DFT results

HfW3S4O4 (Cmmm), ε_biax = -0.75% in the (001) plane by GGA-PBE → mean atomic volume 15.1 A^3/atom
RbPb2AsBr2 (P-6m2) by r²SCAN → mean atomic volume 33.7 A^3/atom
TaIrSi2 (Pmn21), ε_biax = -1.5% in the (001) plane by GGA-PBE → mean atomic volume 14.3 A^3/atom
cubic Laves phase Au2Pb by r²SCAN → mean atomic volume 21.7 A^3/atom; vs expt.: volume = 20.75 Å³/atom (diffraction)
PbHgTe2 (R-3m) by r²SCAN → mean atomic volume 31.4 A^3/atom
Ge2Bi2Te5 (R3m), ε_biax = +1.5% in the (0001) plane by LDA → mean atomic volume 30.8 A^3/atom
α-Li3N, ε_biax = +1% in the (0001) plane by r²SCAN → mean atomic volume 11.2 A^3/atom; vs expt.: unstrained Li3N (P6/mmm): volume = 11.36 Å³/atom (diffraction)
L10 CoPt (P4/mmm), spins alternating (110) planes by GGA-PBE → mean atomic volume 13.4 A^3/atom; vs expt.: CoPt (P4/mmm): volume = 13.34 Å³/atom (diffraction)